DFT results

Formula	Symmetry	Case	Theory	Remark	Calculated band gap [eV]	experiment
HfVP	#62	-	r²SCAN	-	0.00	-
alacranite (As8S9)	P2/c	start: r²SCAN	GW (G0W0@r²SCAN)	-	2.84	-
SnTe	R3m	-	HSE06	-	0.49	SnTe (Fm-3m): band gap 0.3 eV (0 K)
PbMgO3	R-3	-	HSE06	-	2.40	-
NaSbI4	#12	-	G0W0 with spin-orbit coupling	-	2.32	-
Cu2HgGeTe3S	#8	-	r²SCAN	-	0.00	-
ZnInAsTe	#31	-	DD-RSH-CAM with spin-orbit coupling	-	1.28	-
SmGeO	#166	-	HSE06	4f levels left out	1.32	-
CdAlAsSe	R3m	-	G0W0 with spin-orbit coupling	-	2.22	-
C22F14	#12	-	HSE06	-	2.92	C22F14 (P21/c): band gap 2.5 eV (film, 10 nm)
YIrO4	#14	-	r²SCAN	-	0.57	-
spinel MgRh2O4	#227	-	r²SCAN	-	1.58	-